DFT results

formula & space group & theory & result & observed \\
\hline
WMoS4 & P-3m1 & RPBE & theoretical E$_{g}$^dir 1.524 eV & WMoS4 (alloy, P63/mmc): smallest direct gap 1.85 eV (photoluminescence) \\
Hg$_{2}$Zn$_{2}$S$_{3}$Se & P3m1 & r2SCANh & theoretical energy gap 0.70 eV & - \\